First-principles data

trigonal Al2In4P3As3 (P3m1), at the lattice parameters of In4Ga2P3As3 | r2SCAN meta-GGA | theoretical band gap 1.03 eV
Ne (P63/mmc), at 1.5 GPa | HSE06+D3 | theoretical band gap 15.08 eV [observed: Ne (Fm-3m) at ambient pressure: optical gap = 17.36 eV (n=1 exciton in VUV absorption)]
triclinic AuGa3O6 (P-1), at the lattice parameters of Sc3AuO6 | HSE06 hybrid DFT | theoretical band gap 2.91 eV
hexagonal CuNi5 (P-6m2), (0001)-plane biaxial strain: +0.75% | DFT (PBEsol) | theoretical band gap 0.00 eV
monoclinic AgCuGeS3 (Cm), (001)-plane biaxial strain: -2.25% | HSE06 hybrid DFT | theoretical band gap 0.79 eV
monoclinic TiMg8Si3S16 (Pm) | SOGGA | theoretical band gap 1.98 eV
PbZnS2 (I-42d) | AM05 | theoretical band gap 1.23 eV
tetragonal ScLaOS2 (P4/nmm) | MS0 | theoretical band gap 0.57 eV
tetragonal Pt5Cr (P4/mmm), (001)-plane biaxial strain: -0.5% | vdW-DF2 | theoretical band gap 0.00 eV
rhombohedral Zn2Hg2MgTe5 (R3m), R3m ordering, 21% unlike pairs | r2SCAN meta-GGA | theoretical band gap 0.43 eV
SrRhO6Br (P312) | HSE06 hybrid DFT (remark: doubtful: two programs disagree under PBEsol) | theoretical band gap 2.65 eV
trigonal W2S2SeTe (P3m1), (0001)-plane biaxial strain: -2% | GW (G₀W₀@LDA) | theoretical band gap 1.28 eV